Simulation summary

1. TiSiSb (space group P4/nmm, no. 129): PET-OMAD-S (machine-learned potential) V/N 17.5 Å^3/atom
2. Ni₇Pt₃ (space group Pmm2, no. 25): DFT-PBEsol V/N 12.0 Å^3/atom
3. Pb₂SrTe₃ (space group C2/m, no. 12): DFT-PBEsol V/N 34.5 Å^3/atom
4. Ca₂RbCs₃H₈ (space group Amm2, no. 38): DFT-HSE06 V/N 23.1 Å^3/atom
5. MgCa₂PAs (space group Cmc2₁, no. 36): r2SCAN+rVV10 V/N 24.2 Å^3/atom
6. V₂S (space group P4/nmm, no. 129): rev-vdW-DF2 V/N 14.0 Å^3/atom
7. OsHBrCl₅ (space group Cm, no. 8): r2SCAN+D3(BJ) V/N 24.0 Å^3/atom
8. TiRb₂Br₄I₂ (space group C2/m, no. 12): DFT-HSE06 V/N 37.3 Å^3/atom
9. AlInBSb₃ (space group Cm, no. 8): DFT-r2SCAN V/N 27.0 Å^3/atom
10. Zr3TiO8 (space group Cmmm): r2SCAN+D3(BJ)-ATM V/N 12.2 Å^3/atom
11. NiSrBaH₄ (space group Cmcm, no. 63): PET-OMat-S (machine-learned potential) V/N 16.2 Å^3/atom
12. PdTi (space group P4/mmm, no. 123): DFT-r2SCAN V/N 15.3 Å^3/atom [experiment: PdTi (Pm-3m): volume = 16.08 Å³/atom (diffraction)]